Computed values

Task: estimate the DFT-r2SCAN result for cubic AgReO3 (space group F-43m, No. 216).
Answer: elastic shear modulus 84 GPa and elastic modulus (E) 212 GPa

Measurements on GaF3 (R-3c) find a volume of 11.77 Å³/atom (293 K, diffraction).
Q: What does optB86b-vdW give for rhombohedral gallium fluoride (space group R-3c, No. 167)?
A: The volume is 11.6 Å³ per atom.

Q: What does DFT-r2SCAN give for PtAg3 (space group Pm-3m)?
A: The total magnetic moment per atom is 0.00 Bohr magnetons per atom.

Task: estimate the r²SCAN (on a learned potential's structures, which DFT didn't relax again where its forces were small, with any size correction from that potential's own relaxations) result for orthorhombic SrPt3O6 (space group Cmmm, No. 65) (ion: O, by: vacancy, directions: 1).
Answer: activation energy for oxygen migration by the vacancy mechanism along the most favourable path 2.68 eV

Q: What does r²SCAN+rVV10 give for monoclinic Y3NTe3 (space group P21/c, No. 14)?
A: The calculated density is 5.60 g/cc, the decomposition energy (negative if stable) is -3 meV per atom and the energy of cohesion is 5.41 eV atom⁻¹.

Q: What does DFT-r2SCAN give for BaZr12C9O6 (space group C2/m)?
A: The bulk modulus B_0 is 139 GPa.

Q: What does r²SCANh give for orthorhombic Pt35GeS36 (space group Pmm2, No. 25)?
A: The calculated density is 9.97 g/cc.

Task: estimate the r²SCAN+rVV10 result for a (001)-oriented anti-Ruddlesden-Popper Sr4Sb2O surface.
Answer: surface energy σ 0.52 J m-2

Q: What does DFT-r2SCAN give for monoclinic GeTa13Mo7Se39 (space group Pm, No. 6)?
A: The E_form is -0.83 eV atom⁻¹.

Task: estimate the HSEsol result for orthorhombic ZnBeSe2 (space group Pmc21, No. 26).
Answer: calculated band-gap energy 3.28 eV

Q: What does r²SCAN+rVV10 give for trigonal GeSi11C12 (space group P31m, No. 157)?
A: The volume is 10.4 Å³ per atom.

Task: estimate the DFT-r2SCAN result for triclinic BeCN2 (space group P-1, No. 2).
Answer: total magnetic moment per atom 0.00 Bohr magnetons per atom

Task: estimate the DFT-r2SCAN result for a (0001)-oriented trigonal Mg9W12(OH)2S24Cl16 surface (space group P3, No. 143).
Answer: surface energy σ 0.02 J m-2

Task: estimate the r²SCAN+U+rVV10 result for triclinic copper(II) chromate (space group P-1, No. 2).
Answer: volume 13.9 Å³ per atom

Experiment gives KBiO3 (phase not stated) a band gap of 2.04 eV.
Q: What does DD-r²SCANH with spin-orbit coupling give for rhombohedral potassium bismuthate (space group R-3, No. 148)?
A: The calculated band-gap energy is 3.75 eV.

Q: What does r²SCAN+rVV10 give for trigonal Pt3Rh4Se13 (space group P-3, No. 147)?
A: The volume is 20.1 Å³ per atom.